Simulation summary

compound & symmetry & case & method & volume [Å³ per atom] & expt. \\
\hline
orthorhombic Co2BeO3 & Imm2 & -2% biaxial strain in the (001) plane & SevenNet-l3i5 (machine-learned potential) & 10.4 & - \\
trigonal NiCoRuSi6 & P3m1 & - & SevenNet-0 (machine-learned potential) & 13.8 & - \\
orthorhombic Sb2Se3 & Pnma & - & CHGNet 0.3.0+D3(BJ) (machine-learned potential) & 24.5 & volume = 26.92 Å³/atom (diffraction) \\
trigonal In3NSb2 & P3m1 & - & GGA-PBEsol & 27.4 & - \\